Computed values

Calculations on Bi2O3 (bismuth oxide) in P-3m1 with evGW@r2SCAN yield a theoretical band gap of 1.85 eV. Experimentally, Bi2O3 (phase not stated) has a band gap of 2.8 eV (300 K, direct).

Calculations on MnCo2 in Fd-3m with OFR2 yield a net magnetic moment of 2.36 μB per atom.

With MS2, we obtain for Tl2Ag2SeS in P4mm ((1,1) superlattice) a formation energy of -0.16 eV per atom.

With r2SCAN, we obtain for VNi3 in Pmmn a volume of 10.9 Å³ per atom. As measured, VNi3 (I4/mmm) has a volume of 11.31 Å³/atom (diffraction).